{"compound": "hafnium dioxide", "space_group": "Pbcn, #60", "method": "DFT (PBE)", "ρ [g/cm^3]": 9.28, "cohesive energy [eV/atom]": 7.66, "measured": "HfO2 (monoclinic, P21/c): cohesive energy 7.6959 eV per atom (0 K); HfO2 (phase not stated): density 10.108 g/cm³ (X-ray diffraction)"}
{"compound": "MgMn2O4Sr", "space_group": "I-42m, #121", "method": "DFT (r2SCAN)", "max. atomic moment [Bohr magnetons]": 3.87, "spontaneous magnetization [T]": 0.00, "energy by which FM order is favored over the best competing order [meV per magnetic atom]": -131}
{"compound": "cristobalite-like boron orthophosphate", "method": "DFT (r2SCAN)", "volume per atom [Å³/atom]": 10, "measured": "volume 10.38 Å³/atom (diffraction)"}
{"compound": "F12Li2Mn3", "space_group": "Cmm2, #35", "method": "r2SCAN+U", "computed min. direct gap [eV]": 1.36}
{"compound": "K4Nb3O8(OH)2", "space_group": "Amm2", "method": "DFT (r2SCAN)", "net magnetic moment μ [μ_B/atom]": 0.0}
{"compound": "BaPtIn2", "space_group": "Cmcm", "method": "DFT (r2SCAN)", "ρ [g/cm^3]": 8.62, "ΔE vs. competing phases [meV atom⁻¹]": -40, "cohesive energy [eV/atom]": 3.91, "density of states at the Fermi level [per eV per atom]": 0.41}
{"compound": "BeF4Fe", "space_group": "I41/amd, #141", "method": "DFT (r2SCAN)", "net magnetic moment μ [μ_B/atom]": 0.0}
{"compound": "AsBaMnSb", "space_group": "P4/nmm, #129", "method": "DFT (r2SCAN)", "ρ [g/cm^3]": 5.74, "ΔE vs. competing phases [meV atom⁻¹]": 24, "cohesive energy [eV/atom]": 3.60, "density of states at the Fermi level [per eV per atom]": 0.06}